Calculations on Ta2NbC3 (Immm, No. 71) (-1.2% [100] uniaxial strain) with PBEsol yield a mean atomic volume of 10.9 Å3/atom.

Calculations on PtF2 (P42/mnm, No. 136) with PBE (remark: doubtful: it relaxed to a cell whose proportions differ from the given one's by over 8%) yield a mean atomic volume of 14.6 Å3/atom.

With PBEsol, we obtain for ScNbSn4 (F222) a mean atomic volume of 21.3 Å3/atom.

Calculations on Ga3PBi2 (Imm2, No. 44) with PBEsol yield a mean atomic volume of 27.3 Å3/atom.

Calculations on Pb2SeS (P-4m2) with PBEsol yield a mean atomic volume of 36.9 Å3/atom.

With r²SCAN, we obtain for rutile GeO2 (-1.5% isotropic strain within the (001) plane) a mean atomic volume of 9.2 Å3/atom. Experiment gives unstrained GeO2 (P42/mnm) a volume of 9.22 Å³/atom (diffraction).

With PBEsol, we obtain for Rb2InScSe4 (I-42m, No. 121) a mean atomic volume of 29.3 Å3/atom.

With MACE-MPA-0 (machine-learned potential), we obtain for Zr2CrN (P63/mmc, No. 194) a mean atomic volume of 16.0 Å3/atom.